With DFT-r2SCAN, we obtain for Ti3PdZn2 (Pmmm, orthorhombic) a magnetization M of 0.00 μB/atom.

Calculations on Gd15AcBi16O48 (R3, rhombohedral) with DFT-r2SCAN yield a rigidity modulus of 35 GPa and a modulus of elasticity of 91 GPa.

Calculations on the (101) face of Tl2TiO3 (Pnma, orthorhombic) with DFT-r2SCAN yield an E_surf of 0.21 J/m2.

With DFT-r2SCAN, we obtain for Ni4Cu3Al (I4/mmm) an atomic volume of 11.1 Å³/atom.

With DFT-r2SCAN, we obtain for interstitial palladium in Pd5B (P2_1/c, monoclinic) (remark: with the framework broken) a binding energy for single-Pd insertion of -3.01 eV.

Calculations on SrNi4O8 (R-3m, rhombohedral) (start: r²SCAN+U) with spin-polarised G0W0@r²SCAN+U yield a G0W0 quasiparticle energy of the lowest unoccupied d level measured from E_C (r2SCAN+U start) of 0.00 eV.

With r²SCAN+rVV10, we obtain for Nb3Ge2 (P4/mbm, tetragonal) a rigidity modulus of 99 GPa and a modulus of elasticity of 254 GPa.

With DFT-r2SCAN, we obtain for HfIrGe (Pnma, orthorhombic) an α_V/3 at 300 K (r2SCAN, full QHA) of 9.5 ×10⁻⁶ K⁻¹ and a fraction of the positive contribution to thermal expansion canceled by modes with negative Grüneisen parameters at 300 K (r2SCAN) of 0.00 %.

With r²SCAN+rVV10, we obtain for MnAl2Si (P42/mnm) a calculated band gap E_g of 0.52 eV.

With DD-r²SCANH with spin-orbit coupling, we obtain for Ag2WSe4 (I-42m, tetragonal) a minimum direct energy gap less the fundamental gap with the dielectric-dependent hybrid DD-r²SCANH of 0.32 eV.

With DFT-r2SCAN, we obtain for Sr2Pt7AlP3 (I-4m2, tetragonal) a magnetization M of 0.00 μB/atom.

Calculations on Ti5TaCo4 (P4/mmm, tetragonal) with DFT-r2SCAN yield an atomic volume of 14.2 Å³/atom.

Calculations on antiperovskite Y3SnC with r²SCAN+rVV10 yield a formation energy of -0.81 eV atom⁻¹.

Calculations on NO3Br (P212121) with r²SCAN+rVV10 yield a calculated band gap E_g of 2.53 eV.

With DFT-r2SCAN, we obtain for a helium interstitial in B8 AlP a binding energy for single-He insertion of -2.21 eV, a change in cell volume induced by one extra helium atom of 7.1 Å³ and a total magnetic moment of the cell with one extra He atom relative to the pristine cell of 0.00 μB.

With DFT-r2SCAN, we obtain for AlSiPo (R-3m, rhombohedral) a theoretical density of 4.97 g/cm3, an E_hull (compound itself excluded from the hull) of 34 meV per atom and an E_coh per atom of 3.62 eV atom⁻¹.

Calculations on KPt2In3 (C2/m) with DFT-r2SCAN yield a magnetization M of 0.00 μB/atom.

With DFT-r2SCAN, we obtain for K2PdS2 (Immm, orthorhombic) a theoretical density of 3.42 g/cm3, an E_hull (compound itself excluded from the hull) of -71 meV per atom and an E_coh per atom of 3.42 eV atom⁻¹.

Calculations on LiLa(CN2)2 (P21/m) with r²SCAN+rVV10, without spin-orbit coupling, at 300 K yield an electron density-of-states effective mass of 3.62 m₀ and a density of states effective mass of holes m_dh of 1.15 m₀.

Calculations on HfMnSi2 (Pbam, orthorhombic) with DFT-r2SCAN yield a rigidity modulus of 120 GPa and a modulus of elasticity of 284 GPa.

Calculations on Ca2ZnAsN (P21/m) (start: r²SCAN) with G0W0@r²SCAN yield a smallest vertical quasi-particle gap at the G₀W₀ level with an r²SCAN reference of 1.91 eV and a lowest direct bandgap relative to the fundamental bandgap (one-shot GW from r2SCAN) of 0.10 eV.

With DFT-r2SCAN, we obtain for NaBaAlH6 (F-43m, cubic) a bulk elastic modulus of 32 GPa.

Calculations on the (010) face of ScNbO4 (C2/c, monoclinic) with HSE06, as a correction to r²SCAN yield a depth of the HSE06 conduction band minimum below the vacuum level of 4.08 eV and a HSE06 ionisation potential (IP) of 8.99 eV.

With DFT-r2SCAN, we obtain for Gd2MgPtO6 (P2_1/c, monoclinic) a formation energy of -2.72 eV atom⁻¹.

Calculations on Ag2GaAlO4 (P-3m1, trigonal) (temperature: 300, carriers: holes, doping: 19) with AMSET in r²SCAN yield a hole mobility at 300 K (AMSET) of 10 cm² V⁻¹ s⁻¹, a S (AMSET, p = 10¹⁹ cm⁻³, T = 300 K) of 549 uV/K and a p-type PF_max (AMSET, 300 K) of 68.5 μW/(cm K²).

With RPBE, we obtain for the (112) face of Y2Rh2Zn (Immm, orthorhombic) (slab: large) an E_ads(O) from RPBE of -1.71 eV, a *OH adsorption energy ΔE from RPBE of -1.82 eV and a DFT-RPBE adsorption energy of atomic oxygen minus that of OH of 0.11 eV.

Calculations on AgCuZnSiTe4 (I-4, tetragonal) with DD-r²SCANH with spin-orbit coupling yield a calculated band gap E_g of 0.76 eV.

Calculations on Ba3MoN4 (Pbca, orthorhombic) with DFT-r2SCAN yield an average surface energy γ_avg of the Wulff particle of 0.63 J/m2, a Wulff area fraction of the main facet family of 54 %, a flatness of the Wulff construction of 1.21, an elongation of the equilibrium crystal shape of 1.23 and an E_form (5 nm NP) of -0.965 eV atom⁻¹.

With DFT-r2SCAN, we obtain for the (010) face of WIr2 (Cmcm, orthorhombic) an E_surf of 3.04 J/m2.

With DFT-HSE06, we obtain for Sr2YNbO6 (P21/c) a calculated band gap E_g of 4.89 eV. Experimentally, it has a band gap of 3.9 eV (powder, diffuse reflectance).

With the study of a defect (r²SCAN, against HSE06's band edges), we obtain for a substitutional nitrogen impurity at the oxygen site in Zn2Mo3O8 (P6_3mc, hexagonal) a formation energy of the defect with the Fermi level at mid-gap, under growth conditions that favour it of 1.29 eV.

Calculations on Sc2GeTe4 (C2/m, monoclinic) with r²SCANh yield a calculated band gap E_g of 1.51 eV.